{"compound": "tetragonal Cd1 Hg1 S2", "space_group": "P-4m2, No. 115", "method": "PBEsol", "density [g/cm3]": 6.223, "⟨d_NN⟩ [angstrom]": 2.532, "unit-cell parameter a [angstrom]": 4.151, "unit-cell edge length c [angstrom]": 5.841, "⟨d⟩ from the S site to its 4 NNs [angstrom]": 2.538}
{"compound": "trigonal Ga1 In1 N2", "space_group": "P3m1, No. 156", "method": "PBE", "bulk modulus B [GPa]": 139}
{"compound": "RhIr3O8", "space_group": "Cmmm", "system": "+2% biaxial strain in the (001) plane, other dimensions held", "method": "PBEsol", "density of states within about 0.4 eV of the Fermi energy [states/eV per atom]": 0.495}
{"compound": "hexagonal Co1 Rh1", "space_group": "P-6m2, No. 187", "method": "PBEsol", "E_form [eV/atom]": 0.1}
{"compound": "orthorhombic Co2 Pd1 Pt1", "space_group": "Cmmm, No. 65", "method": "PET-OMat-S (machine-learned potential)", "remark": "without LO-TO splitting", "ω_max(Γ) [cm-1]": 241}
{"compound": "orthorhombic Mo2 Nb1 S8 Ta1", "space_group": "Imm2, No. 44", "system": "(010) plane strained biaxially by +1%", "method": "rev-vdW-DF2", "strain energy E_s [meV per atom]": 3.043, "⟨σ_∥⟩ (tension positive) [GPa]": 2.607}
{"compound": "SnGeSe2", "system": "sheet, +2.4% biaxial strain in its plane", "method": "PW91", "remark": "doubtful", "IP [eV]": 5.1}
{"compound": "orthorhombic Ni1 Si2 Zr1", "space_group": "Pmc21, No. 26", "method": "r2SCAN", "atomic volume [Å^3/atom]": 15}
{"compound": "rhombohedral Al1 C1 Ta1 Ti1", "space_group": "R3m, No. 160", "system": "ε_[11-20] = -3%, uniaxial", "method": "PBE", "unit-cell edge length c [angstrom]": 21.24, "density [g/cm3]": 7.892, "⟨d_NN⟩ [angstrom]": 2.309, "shortest C–neighbor distance in the first coordination shell [angstrom]": 2.084, "maximum distance from C to its first-shell neighbors [angstrom]": 2.190, "average lateral strain [%]": 0.693}
{"compound": "trigonal Pb3 S2 Se1", "space_group": "P-3m1, No. 164", "system": "-3% equibiaxial strain in (0001), other strain components zero", "method": "LDA", "calculated bandgap [eV]": 0.0}
{"compound": "chalcopyrite MgSiN2", "space_group": "I-42d, No. 122", "method": "PET-OMat-S+D3(BJ) (machine-learned potential)", "energy per atom referenced to the Pna21 structure [meV per atom]": 28.30}
{"compound": "tetragonal Ag1 Li1 O1", "space_group": "P-42m, No. 111", "method": "PBE", "m_h* (harmonic average over directions) [m_e]": 0.911}
{"compound": "tetragonal Pd2 Sm1 Zn2", "space_group": "I4/mmm, No. 139", "method": "PBEsol", "density of states within about 0.2 eV of the Fermi energy [states/eV per atom]": 2.208, "degree of spin polarisation around E_F [%]": 86.44, "largest single-site spin moment (m_max) [μ_B]": 5.640}
{"compound": "tetragonal Al2 Ti1", "space_group": "I4/mmm, No. 139", "method": "RPBE", "atomic volume [Å^3/atom]": 17, "experiment": "Al2 Ti1 (Cmmm): volume = 16.09 Å³/atom (diffraction)"}
{"compound": "tetragonal O7 Pb3 Sn2", "space_group": "I4/mmm, No. 139", "system": "10 GPa", "method": "optB88-vdW", "calculated E_g^dir [eV]": 2.467}
{"compound": "rhombohedral Sn1 Te2 Zn1", "space_group": "R-3m, No. 166", "system": "2 GPa", "method": "MACE-MPA-0 (machine-learned potential)", "atomic volume [Å^3/atom]": 27}
{"compound": "cubic Laves phase NaAu2", "method": "PBEsol", "remark": "doubtful", "atomic volume [Å^3/atom]": 20, "experiment": "volume = 20.16 Å³/atom (diffraction)"}
{"compound": "Al2AsSb", "space_group": "P3m1", "method": "PBE+D3(BJ)", "remark": "without LO-TO splitting", "ω_max(Γ) [cm-1]": 360}
{"compound": "PbSiC2", "space_group": "R3m", "method": "PBE", "G_Hill [GPa]": 91.61, "VRH-averaged elastic modulus E [GPa]": 223.4, "elastic constant C11 [GPa]": 265.5, "elastic constant C12 [GPa]": 68.68, "elastic constant C13 [GPa]": 51.94}
{"compound": "LuS", "space_group": "Fm-3m", "system": "on the lattice of YS", "method": "SevenNet-l3i5 (machine-learned potential)", "G_Hill [GPa]": 24.95, "VRH-averaged elastic modulus E [GPa]": 66.70, "elastic constant C11 [GPa]": 129.0, "elastic constant C12 [GPa]": 37.74, "elastic constant C44 [GPa]": 16.25, "ν_VRH": 0.337}
{"compound": "cubic Ba2 O6 Sn1 Ti1", "space_group": "Fm-3m, No. 225", "system": "6 GPa", "method": "r2SCAN", "atomic volume [Å^3/atom]": 13}
{"compound": "LiBiSeTe", "space_group": "Pmn21", "method": "PBE0@PBE", "calculated E_g^dir [eV]": 2.114}
{"compound": "hexagonal Hf1 N1", "space_group": "P63/mmc, No. 194", "system": "(0001) plane strained biaxially by -1%", "method": "LDA", "remark": "doubtful", "mean magnitude of the group velocity on the Fermi surface [10⁵ m/s]": 5.058}
{"compound": "monoclinic Ge1 Hf1 Si1 Zr1", "space_group": "Pm, No. 6", "method": "r2SCAN", "density of states within about 0.2 eV of the Fermi energy [states/eV per atom]": 0.256}